Calculated properties

Calculations on HoPo [I4/mmm] (+1% biaxial strain in the (001) plane) with PBEsol yield an a-axis length of 4.521 angstrom, a lattice parameter c of 6.405 angstrom, a crystal density of 9.487 g/cm³, a mean nearest-neighbor separation of 3.179 angstrom and a shortest Ho–neighbor distance in the first coordination shell of 3.179 angstrom. Calculations on orthorhombic TiNiSi with r2SCAN yield an a-axis length of 6.131 angstrom, a unit cell dimension b of 3.643 angstrom, a lattice parameter c of 6.970 angstrom, a crystal density of 5.745 g/cm³, a mean nearest-neighbor separation of 2.385 angstrom and a shortest Si–neighbor distance in the first coordination shell of 2.291 angstrom. When it is measured, a = 6.139 Å (powder, Guinier X-ray diffraction, on the paper's own axes). Calculations on RbLiCrO4 [P31c, no. 159] with HSE06 yield an a-axis length of 5.422 angstrom, a lattice parameter c of 9.204 angstrom, a crystal density of 2.954 g/cm³ and a mean nearest-neighbor separation of 1.868 angstrom. Experimentally, it has a = 5.402, c = 9.175 Å (single crystal, 293 K, single-crystal X-ray diffraction). With PBEsol, we obtain for CsUCuSe3 [Cmcm, no. 63] (under biaxial strain of +1% in the (100) plane) an a-axis length of 4.024 angstrom, a unit cell dimension b of 15.97 angstrom, a lattice parameter c of 10.60 angstrom, a crystal density of 6.547 g/cm³, a mean nearest-neighbor separation of 2.683 angstrom and a shortest U–neighbor distance in the first coordination shell of 2.802 angstrom. Measurements on CsUCuSe3 (Cmcm) find a = 4.144 Å (153 K, on the paper's own axes). Calculations on V2Ta3Nb2C7 [R3m, no. 160] with r2SCAN yield an a-axis length of 3.117 angstrom, a lattice parameter c of 52.86 angstrom, a crystal density of 10.24 g/cm³ and a mean nearest-neighbor separation of 2.180 angstrom. With PBEsol, we obtain for Mn3Ir [I4/mmm] an a-axis length of 3.572 angstrom, a lattice parameter c of 14.29 angstrom, a crystal density of 13.00 g/cm³, a mean nearest-neighbor separation of 2.512 angstrom, a shortest Ir–neighbor distance in the first coordination shell of 2.521 angstrom and a largest Ir–ligand distance in the first coordination shell of 2.532 angstrom. In experiments on Mn3Ir (L12 (AuCu3 type), Pm-3m), the density is 11070 kg/m³. Calculations on Y2ScInN4 [Pmm2] with HSE06 yield an a-axis length of 3.342 angstrom, a unit cell dimension b of 4.779 angstrom, a lattice parameter c of 6.627 angstrom, a crystal density of 6.176 g/cm³ and a mean nearest-neighbor separation of 2.323 angstrom. Calculations on MnFeSn [Pnma, no. 62] with PBEsol yield an a-axis length of 5.281 angstrom, a unit cell dimension b of 4.161 angstrom, a lattice parameter c of 7.915 angstrom, a crystal density of 8.764 g/cm³, a mean nearest-neighbor separation of 2.581 angstrom and a shortest Mn–neighbor distance in the first coordination shell of 2.576 angstrom. Calculations on CdZnTe2 [Fdd2, no. 43] with HSE06 yield an a-axis length of 9.001 angstrom, a unit cell dimension b of 9.001 angstrom, a lattice parameter c of 12.63 angstrom, a crystal density of 5.622 g/cm³ and a mean nearest-neighbor separation of 2.709 angstrom. With r2SCAN, we obtain for MgHfCu4 [F-43m, no. 216] an a-axis length of 6.968 angstrom, a crystal density of 8.971 g/cm³ and a mean nearest-neighbor separation of 2.602 angstrom. With HSE06, we obtain for H8N2ClF [F-43m, no. 216] an a-axis length of 7.267 angstrom, a crystal density of 1.567 g/cm³ and a mean nearest-neighbor separation of 1.212 angstrom. Calculations on Ta2Nb2SiC2 [R3m] with r2SCAN yield an a-axis length of 3.116 angstrom, a lattice parameter c of 35.06 angstrom, a crystal density of 10.14 g/cm³, a mean nearest-neighbor separation of 2.264 angstrom, a shortest C–neighbor distance in the first coordination shell of 2.171 angstrom and a largest C–ligand distance in the first coordination shell of 2.194 angstrom. Calculations on PtCoO2 [R-3m] with r2SCAN yield an a-axis length of 2.822 angstrom, a lattice parameter c of 17.80 angstrom, a crystal density of 11.61 g/cm³, a mean nearest-neighbor separation of 1.921 angstrom, a shortest Co–neighbor distance in the first coordination shell of 1.894 angstrom and a largest Co–ligand distance in the first coordination shell of 1.894 angstrom. Measurements on PtCoO2 (R-3m) find a = 2.823, c = 17.808 Å (delafossite, hexagonal setting, powder XRD). With PBEsol, we obtain for Co7Al [Fm-3m, no. 225] an a-axis length of 6.973 angstrom, a crystal density of 8.610 g/cm³, a mean nearest-neighbor separation of 2.465 angstrom, a shortest Al–neighbor distance in the first coordination shell of 2.465 angstrom and a largest Al–ligand distance in the first coordination shell of 2.465 angstrom. Calculations on TbCrPb [Pnma, no. 62] with PBE yield an a-axis length of 7.615 angstrom, a unit cell dimension b of 4.516 angstrom and a lattice parameter c of 8.617 angstrom. Calculations on MnPd5As [P4/mmm] (-3% biaxial strain in the (001) plane) with PBEsol (remark: not the ground state) yield an a-axis length of 3.815 angstrom, a lattice parameter c of 7.119 angstrom, a crystal density of 10.61 g/cm³, a mean nearest-neighbor separation of 2.535 angstrom, a shortest Pd–neighbor distance in the first coordination shell of 2.471 angstrom and a largest Pd–ligand distance in the first coordination shell of 3.140 angstrom. With r2SCAN, we obtain for Rh2Pd2SbAs [P4mm, no. 99] (-2% [110] uniaxial strain) an a-axis length of 3.917 angstrom, a lattice parameter c of 6.433 angstrom, a crystal density of 10.36 g/cm³, a mean nearest-neighbor separation of 2.475 angstrom, a shortest Pd–neighbor distance in the first coordination shell of 2.456 angstrom and a largest Pd–ligand distance in the first coordination shell of 2.920 angstrom. Calculations on GeSi13 [Cm, no. 8] (at 0.5 GPa) with r2SCAN yield an a-axis length of 16.78 angstrom, a unit cell dimension b of 3.852 angstrom, a lattice parameter c of 9.428 angstrom, a crystal density of 2.573 g/cm³, a mean nearest-neighbor separation of 2.352 angstrom and a shortest Si–neighbor distance in the first coordination shell of 2.346 angstrom. Calculations on Cu2GeS3 [Imm2, no. 44] (under biaxial strain of +1% in the (001) plane) with r2SCAN yield an a-axis length of 3.784 angstrom, a unit cell dimension b of 11.21 angstrom, a lattice parameter c of 5.212 angstrom, a crystal density of 4.444 g/cm³, a mean nearest-neighbor separation of 2.252 angstrom and a shortest Cu–neighbor distance in the first coordination shell of 2.276 angstrom. As measured, unstrained Cu2GeS3 (cubic, F-43m) has a density of 4.45 g/cm³ (experimental, not X-ray). With r2SCAN, we obtain for Hg4Se3Te [R3m] an a-axis length of 4.449 angstrom, a lattice parameter c of 43.58 angstrom, a crystal density of 7.780 g/cm³, a mean nearest-neighbor separation of 2.697 angstrom, a shortest Hg–neighbor distance in the first coordination shell of 2.662 angstrom and a largest Hg–ligand distance in the first coordination shell of 2.840 angstrom. With HSE06, we obtain for BaTiPb2O6 [P4mm] an a-axis length of 3.973 angstrom, a lattice parameter c of 9.298 angstrom, a crystal density of 7.869 g/cm³ and a mean nearest-neighbor separation of 2.105 angstrom. Calculations on BaCuSO [Pmmm, no. 47] with r2SCAN yield an a-axis length of 4.143 angstrom, a unit cell dimension b of 4.363 angstrom, a lattice parameter c of 4.453 angstrom, a crystal density of 5.135 g/cm³, a mean nearest-neighbor separation of 2.400 angstrom and a shortest S–neighbor distance in the first coordination shell of 2.182 angstrom. Calculations on C14H14N4O4 [P-1, no. 2] with r2SCAN+D3(BJ) yield an a-axis length of 4.624 angstrom, a unit cell dimension b of 8.615 angstrom, a crystal density of 1.526 g/cm³ and a mean nearest-neighbor separation of 1.135 angstrom. Calculations on K6Fe2O5 [Cm, no. 8] (-0.8% [001] uniaxial strain) with HSE06 (remark: doubtful: the cell may not be fully relaxed) yield an a-axis length of 6.919 angstrom, a unit cell dimension b of 11.50 angstrom, a mean nearest-neighbor separation of 2.232 angstrom, a shortest O–neighbor distance in the first coordination shell of 1.848 angstrom, a largest O–ligand distance in the first coordination shell of 1.887 angstrom and a mean transverse strain ε_trans of 0.180 %.